orthorhombic HfNiSi2 in Pmn21, +1.5% equibiaxial strain in (001), other strain components zero / WC / N(E) within ~0.2 eV of EF: 0.303 states/eV per atom / energy relative to the unstrained structure: 7.938 meV/atom / mean in-plane stress σ∥ (positive = tensile): 5.714 GPa
orthorhombic NiPdSi2 in Pmn21 / PBE / formation energy: -0.47 eV per atom
rock-salt HfC in Fm-3m, +1% biaxial strain in the (110) plane / PBEsol (remark: doubtful) / energy relative to the unstrained structure: 4.075 meV/atom
tetragonal CuGeO2 in P4/nmm, P = 5 GPa / PBEsol+U / V/N: 13.0 Å3/atom
tetragonal N2NbTi in P4/mmm, shear strain of +4.5% between the [110] and [001] directions / PET-MAD-S 1.6 (machine-learned potential) / energy relative to the unstrained structure: 4.675 meV/atom / shear stress component: 3.224 GPa
trigonal BGaP2 in P3m1, +0.8% biaxial strain parallel to (0001) / PBE+D3(BJ) / average electron effective mass: 0.33 m0
cubic cobalt hexafluorozirconate in Fm-3m / PET-OMat-S (machine-learned potential) / V/N: 16.9 Å3/atom [measured: volume = 15.93 Å³/atom (diffraction)]
cubic perovskite BaMoO3 in Pm-3m / PBEsol / crystal density: 7.213 g/cm^3 / mean nearest-neighbor separation: 2.174 Å / unit-cell edge length a: 4.016 Å / average Mo-site bond length (6 nearest neighbors): 2.008 Å [measured: density = 7.08 g/cm³ (cubic perovskite, theoretical density), a = 4.04 Å (perovskite type)]
In7N4P3 in R3m / PET-MAD-S 1.6 (machine-learned potential) (remark: without LO-TO splitting) / highest Γ-point phonon frequency: 564 cm⁻¹
wurtzite cadmium sulfide / PBEsol / C33: 96.37 GPa / C44: 15.18 GPa / Poisson's ratio (Hill): 0.371 / vL (polycrystal): 4.190 km/s / speed of sound (shear waves, polycrystal): 1.895 km/s / Debye characteristic temperature from elastic data: 218.7 K [measured: C33 = 94.1 GPa (hexagonal, single crystal, 298 K), C44 = 15 GPa, Poisson's ratio = 0.364 (isotropic average of measured elastic constants), longitudinal speed of sound = 4.5 km/s (300 K), transverse speed of sound = 1.84 km/s (wurtzite), Debye temperature = 215 K (wurtzite, calorimetric, low-temperature limit)]
orthorhombic ordered AlP0.25As0.75 in Amm2 / SCAN (remark: doubtful: it includes the strain energy of another functional's geometry) / energy relative to the ordered I-42m structure: 2.596 meV/atom
trigonal CrRe2 in P-3m1, -1.2% biaxial strain parallel to (10-10) / PBE / c: 6.482 Å / crystal density: 16.89 g/cm^3 / mean nearest-neighbor separation: 2.623 Å / smallest first-neighbour distance of chromium: 2.623 Å / d_max from Cr to its first coordination shell: 2.743 Å / strain perpendicular to the (10-10) plane: 1.118 %
hexagonal B2NP in P-6m2 / rev-vdW-DF2 / formation energy: 0.11 eV per atom
cubic Ca2HfO6Sn in Fm-3m, P = 4.5 GPa / PBE / V/N: 13.3 Å3/atom
rock-salt scandium antimonide / rev-vdW-DF2 / calculated band gap Eg: 0.00 eV
perovskite potassium zinc fluoride in Pm-3m, under uniaxial strain of -1.5% in the [001] direction / PBEsol / calculated min. direct gap: 5.582 eV
monoclinic InKP2S7 in C2, -2.25% equibiaxial strain in (001), other strain components zero / PBEsol / average electron effective mass: 1.04 m0
orthorhombic Si4TiW in F222, +1.6% biaxial strain parallel to (001) / PBE / N(E) within ~0.2 eV of EF: 0.332 states/eV per atom / energy relative to the unstrained structure: 5.982 meV/atom / mean in-plane stress σ∥ (positive = tensile): 4.332 GPa
trigonal ordered Sc0.5Al0.5N in P3m1 / SevenNet-0 (machine-learned potential) / C44: 56.55 GPa / Poisson's ratio (Hill): 0.326 / vL (polycrystal): 8.663 km/s / speed of sound (shear waves, polycrystal): 4.404 km/s / Debye characteristic temperature from elastic data: 633.1 K
rhombohedral Ag2MnO8V3 in R3m / RPBE (remark: not the ground state) / net magnetization: 0.57 μ_B/atom
tetragonal AuKLi2O2 in I4mm / PBEsol / average electron effective mass: 1.16 m0
orthorhombic ordered AgCuCl1.5Br0.5 in Pmm2 / PBE / formation energy: -0.32 eV per atom
tetragonal ordered CdSe0.5Te0.5 in P-4m2 / HSE06 / calculated band gap Eg: 0.99 eV
SrTiO3 in P4mm / rigid-ion Morse (force field) (remark: doubtful) / V/N: 12.1 Å3/atom [measured: SrTiO3 (Pm-3m): volume = 11.91 Å³/atom (diffraction)]